compound  space group  case  observed  theory  remark  result
(110) ZnPt3V2 surface  P4/mmm, tetragonal  7.7 Å film  -  BLYP  doubtful: it includes the strain energy of another functional's geometry  surface formation energy 1.7 J/m2
Ni3TiSi4  Pmc21, orthorhombic  antimony-on-silicon substitution (site 3 of 4), 6.25% Sb  -  r2SCAN  -  N(E) within ~0.4 eV of EF 0.412 states/eV per atom
(100) Al5Ni2Ti surface  I4/mmm, tetragonal  7.8 Å film  -  PBEsol  -  N(E) within ~0.2 eV of EF 0.541 states/eV per atom
Ga2Mg3GeO8  Cm, monoclinic  neutral vacancy on the oxygen sublattice (site 1 of 8), 28-atom cell  -  HISS  -  calculated largest spacing between adjacent energy levels near the Fermi level 3.414 eV; calculated HOMO-LUMO gap 3.414 eV
(110) MoAlZrN3 surface  I4mm, tetragonal  8.6 Å film  -  r2SCAN  doubtful  N(E) within ~0.2 eV of EF 0.303 states/eV per atom
(10-10) Ru3Zr2Hf surface  P-3m1, trigonal  7.9 Å film  -  r2SCAN  -  surface formation energy 2.6 J/m2
(010) Cd2Mg2S3Se surface  Cm, monoclinic  10.3 Å film  -  PET-OMat-S (machine-learned potential)  -  surface formation energy 0.4 J/m2
trigonal lutetium trihydride  -  -  a = 6.182, c = 6.441 Å (hexagonal (hcp-LuH3), powder, X-ray diffraction refinement)  PBEsol  -  lattice parameter along the a axis 6.042 Å; unit-cell edge length c 6.301 Å
Y4As3Sb  Cmmm, orthorhombic  germanium-on-antimony substitution, 1 in 4  -  r2SCAN  -  lattice parameter along the a axis 8.362 Å; length of lattice vector b 11.81 Å; unit-cell edge length c 4.164 Å; average nearest-neighbor distance at the 6-coordinate dopant site 2.922 Å; relative change in volume per atom -1.066 %
stannite Cu2CdSnSe4  I-42m  Ta substituting for Sn, 1 in 4  -  r2SCAN  -  lattice parameter along the a axis 5.858 Å; unit-cell edge length c 11.40 Å; average nearest-neighbor distance at the 4-coordinate dopant site 2.448 Å; relative change in volume per atom -0.453 %
Zr2Bi4Ag3LiO8Se4  C222, orthorhombic  -  -  PBEsol  -  calculated E_gap 0.7 eV
AlSc2InO6  Cm, monoclinic  -  -  r2SCAN  doubtful: the cell and its end members may not have kept one structure  InSc3O6–InAl3O6 mixing energy (Cm endmembers as reference) 40.13 meV/atom
(11-20) Al3Cu2Rh surface  P-3m1, trigonal  6.3 Å film  -  SOGGA  -  work function φ 4.8 eV
SrLa2  P-3m1  -  -  SevenNet-0 (machine-learned potential)  -  volume per atom 42 Å^3/atom
Pt3NiO8  P-3m1, trigonal  -  -  vdW-DF-C09  -  volume per atom 11 Å^3/atom
AlGa5In2P8  P3m1, trigonal  neutral vacancy on the gallium sublattice (site 4 of 5), 48-atom cell  -  AM05  -  calculated HOMO-LUMO gap 0.000 eV
Al5Ru6Ti  C2/m, monoclinic  -  -  vdW-DF2  -  N(E) within ~0.4 eV of EF 0.753 states/eV per atom
Co2Y7Te2  Imm2, orthorhombic  sulfur-on-tellurium substitution (8-fold site), 1 in 6  -  PBEsol  -  N(E) within ~0.4 eV of EF 0.897 states/eV per atom
Cr2MnSrO8  P-3, trigonal  -  -  r²SCAN+rVV10  not the ground state  max. atomic spin moment ms 4.042 Bohr magnetons
(001) Au2Mg4Ca surface  P42/mnm, tetragonal  4.4 Å film  -  PBEsol  -  N(E) within ~0.2 eV of EF 0.480 states/eV per atom
PdMgF4  -  (010)-oriented slab, about 13 Å thick ({110} on the underlying tetragonal axes), with Cl for the outermost F  -  r2SCAN  -  calculated E_gap 0.0 eV
filled skutterudite Fe4BaSb12  -  -  -  HSEsol  -  N(E) within ~0.4 eV of EF 0.242 states/eV per atom; near-EF spin polarization -54.33 %; max. atomic spin moment ms 1.099 Bohr magnetons
Al3RhRu2  P4/mmm, tetragonal  -  -  r2SCAN  -  ΔEf -0.9 eV atom⁻¹
(100) SnAgBa surface  P4/nmm, tetragonal  9.7 Å film  -  r2SCAN  -  N(E) within ~0.2 eV of EF 0.687 states/eV per atom
VMo4Si3  -  (101) film, about 11 Å thick (on the ordered crystal's own axes), with Nb for the outermost Mo  -  vdW-DF-cx  -  work function φ 3.9 eV
HfNb2Ti3C6  C2/m  neutral C vacancy (site 2 of 2), 36-atom cell, from the pure elements  -  PET-OMat-S (machine-learned potential)  -  formation energy E_f 0.6 eV
(11-20) PtCo2Ir surface  R-3m, rhombohedral  7.9 Å film  -  SOGGA  -  work function φ 4.7 eV
AlGa3P3As  Pm, monoclinic  neutral vacancy on the phosphorus sublattice (next to 4 Ga), 32-atom cell, from the pure elements  -  PET-OMat-S (machine-learned potential)  -  formation energy E_f 3.0 eV
PbO2 (lead dioxide)  Pnma, orthorhombic  (100) surface plane, 16.3 Å film  -  MS-B86bl  doubtful: it includes the strain energy of another functional's geometry  surface formation energy 0.4 J/m2
ZrY2As3  I4/mmm, tetragonal  -  -  r2SCAN  -  calculated E_gap 0.0 eV
Cu2RhHf3  -  (110)-oriented slab, about 9 Å thick ({110} on the underlying cubic axes), with Au for the outermost Cu  -  r2SCAN  -  work function φ 4.2 eV
CdSe  P42/mnm  -  CdSe (P63mc): volume 28.05 Å³/atom (diffraction)  PET-MAD-S 1.6 (machine-learned potential)  -  volume per atom 30 Å^3/atom